In the lab, MgAl2S4 (Pnma) shows a volume of 19.10 Å³/atom (diffraction). When the magnesium aluminum sulfide MgAl2S4 [I-42m, No. 121] is calculated with r²SCAN, the volume is 22 Å³ per atom.
When a neutral Hf monovacancy (VHf) in Hf3RhCoCuAl3 [P-6, No. 174] (27-atom cell, from the pure elements) is calculated with DFT-LDA (remark: doubtful: it includes the strain energy of another functional's geometry), the defect formation energy is 3.8 eV.